Li2NiO2F (Immm) by r2SCAN+U (remark: the crystal is unstable) -> energy to give off O2 0.50 eV per molecule
KBa$_2$Al$_2$F$_{11}$ (I4/mmm, #139) by GW (G0W0@r2SCAN) -> calculated band gap 12.06 eV
cubic Laves phase EuPd$_2$ by DFT (r2SCAN) -> net moment 2.35 μB/atom; vs experiment: net moment = 2.33 μB/atom (by magnetisation measurements, on a single crystal)
CsBaPaZrO$_6$ (F$\bar{4}$3m, #216) by DFT (r2SCAN) -> density 7.08 g/cm³, energy above competing phases 50 meV/atom, cohesive energy 6.58 eV/atom
Sr$_3$LaP$_3$ (R3c, #161) by hybrid DFT (HSE06) -> calculated least direct gap 1.92 eV
TlS (thallium monosulfide) (P$\bar{6}$2m, #189) by r2SCAN+rVV10 -> net moment 0.00 μB/atom
gamma-manganese dioxide (C2/m, #12), start: r²SCAN by DFT (r2SCAN) -> band gap of the r2SCAN run from which G0W0 starts 0.79 eV
K$_2$Cu$_2$NiO$_4$ (I4/mmm, #139) by a learned potential, on a structure that the potential relaxed and DFT didn't -> volume by a learned potential, on a structure that it relaxed and DFT didn't 15.66 Å³ per atom, formation energy by a learned potential, on a structure that it relaxed and DFT didn't -1.124 eV per atom, energy above rivals by a learned potential, on a structure that it relaxed and DFT didn't 34 meV per atom